Formula, Symmetry, Case, Method, Remark, Result, experimental value
WMoSe2Te2, P3m1, "neutral Te-on-Se antisite (next to 3 W), 24-atom cell", rev-vdW-DF2, -, calculated largest gap near E_F 0.667 eV; calculated energy gap between occupied and unoccupied states 0.667 eV, -
Hf2ZrVN4, Cmmm, -, MACE-MPA-0 (machine-learned potential), -, formation energy -1.58 eV atom⁻¹, -
SnPtS2SeTe, Pm, -, PBE+D3(BJ), -, lattice parameter a 5.379 Å; b-axis lattice constant 3.808 Å; c 13.10 Å; density 7.235 g/cc; avg. NN distance r_NN 2.544 Å; conventional unit cell angle β 90.28 degrees, -
Mn3In, P-6m2, -, DFT-PBE, doubtful, net spin moment 1.04 μ_B/atom, "Mn3In (gamma-brass (D8_2) type, I-43m): saturation moment per atom = 0.038 μB (77 K)"
ThPt2Si2, P4/nmm, -, DFT-PBEsol, -, calculated band-gap energy 0.00 eV, -
SnGeSi14, Amm2, -, GFN1-xTB (tight binding), -, bulk modulus B 82 GPa, -
Ru2Al3, -, "(001) film, about 7 Å thick", DFT-PBE, doubtful, density of states within about 0.2 eV of the Fermi energy 0.198 states/eV per atom, -
Ca2Au2Pb, P4/mbm, "(100)-oriented surface, film 7.9 angstroms in thickness", DFT-PBEsol, doubtful, density of states within about 0.2 eV of the Fermi energy 0.591 states/eV per atom, -
Sn3GeO8, Pmmm, "N atom occupying an O lattice site (site 3 of 4), 1/16 substitution", r²SCAN+rVV10, -, net spin magnetisation per cell 1 μ_B; maximum local spin moment 0.622 μ_B, -
Pt2Pd2Al3Zn, Fmm2, -, DFT-PBE, -, calculated band-gap energy 0.00 eV, -
PdPtTe2, R3m, -, rev-vdW-DF2, -, lattice parameter a 4.002 Å; c 19.90 Å, -
Ge2Si, C2/m, "Mn substituting for Si (next to 4 Ge), 12.5% Mn", DFT-r2SCAN, -, lattice parameter a 20.54 Å; b-axis lattice constant 3.971 Å; c 6.860 Å; average nearest-neighbor distance at the 4-coordinate dopant site 2.443 Å; relative change in mean atomic volume 0.896 %, -
TiWAl6, C2/m, "neutral interstitial H atom, 24-atom simulation cell", DFT-r2SCAN, -, density of states within about 0.4 eV of the Fermi energy 0.264 states/eV per atom, -
SnWO5, Pmma, "H atom occupying an O lattice site (site 1 of 5), doped with 5% hydrogen", rev-vdW-DF2, -, density of states within about 0.4 eV of the Fermi energy 0.160 states/eV per atom, -
AgCuIn6, C2/m, "(110)-oriented surface, film 7.8 angstroms in thickness", DFT-r2SCAN, -, density of states within about 0.2 eV of the Fermi energy 0.397 states/eV per atom, -
HfSSe, Cm, "2D sheet, 1L nanosheet", PBE+D3(BJ), -, EA 5.01 eV, -
NiAgAl2, R-3m, "(11-20) surface, 7.0 Å film", DFT-PBEsol, -, E_vac − E_F 4.49 eV, -
Cd2Hg2ZnS5, Imm2, -, DFT-PBEsol, -, min. optical phonon freq. at Γ (imag. as negative) 24.36 cm^-1, -
TiPdSi2, P21/m, "(010) surface, 5.3 Å film", DFT-PBEsol, -, density of states within about 0.2 eV of the Fermi energy 0.714 states/eV per atom, -
Ni3IrGe2Si2, I4mm, "(100) surface, 4.6 Å film", DFT-r2SCAN, doubtful: it includes the strain energy of another functional's geometry, surface energy γ 1.09 J m-2, -
R8 Si, R-3, -, DFT-HSE06, -, "calculated direct gap E_g,dir 1.554 eV", "Si (phase not stated): smallest direct gap = 3.45 eV (5 K, at Γ point)"
Mg4ZnO5, R-3m, "neutral Zn vacancy, 40-atom simulation cell", DFT-r2SCAN, -, mean radial displacement of the defect's first coordination shell (positive outward) 0.076 Å; maximum host-atom displacement 0.100 Å, -
BaSrO4, Pmn21, "(100)-oriented surface, film 10.1 angstroms in thickness", PBE+D3(BJ), doubtful: it includes the strain energy of another functional's geometry, surface energy γ 0.53 J m-2, -
Pt2GeSi, Pmn21, "(100)-oriented surface, film 5.4 angstroms in thickness", DFT-PBEsol, -, E_vac − E_F 4.85 eV, -
PdNiSeTe, P3m1, "(11-20)-oriented surface, film 4.0 angstroms in thickness", PET-OMat-S (machine-learned potential), -, surface energy γ 0.29 J m-2, -
HfZrC2, R-3m, "(11-20)-oriented surface, film 4.9 angstroms in thickness", DFT-PBEsol, -, avg. NN distance r_NN 2.258 Å; z_max − z_min of the slab's atomic positions 3.171 Å; shortest interatomic contact 2.232 Å, -
Pd4Ga19Pb, P4/m, -, DFT-PBEsol, -, lattice parameter a 6.445 Å; c 10.16 Å, -
D03 Fe3Si, -, "(110)-oriented surface, film 3.9 angstroms in thickness", WC, doubtful: it includes the strain energy of another functional's geometry, surface energy γ 2.70 J m-2, -
ZnCd3TeSe3, R3m, -, Stillinger-Weber (force field), -, arithmetic mean of the Voigt and Reuss shear moduli 28.77 GPa; E_Hill 73.54 GPa; highest Γ-point phonon frequency of the simulation cell 290.7 cm^-1; mixing enthalpy with respect to P-43m ZnCd3Te4 and P-43m ZnCd3Se4 13.14 meV per atom, -
LiInO2, I41/amd, "(100) surface, 6.5 Å film", DFT-PBEsol, -, "calculated direct gap E_g,dir 2.097 eV", -
C38-type MnAlGe, -, "(100)-oriented surface, film 3.9 angstroms in thickness", DFT-PBEsol, -, density of states within about 0.2 eV of the Fermi energy 0.832 states/eV per atom; electron spin polarization in an energy window around E_F -43.57 %; maximum local spin moment 2.853 μ_B, -
AgBiS2, R-3m, -, DFT-PBEsol, -, atomic volume 21.2 Å³/atom, AgBiS2 (P-3m1): volume = 22.79 Å³/atom (diffraction)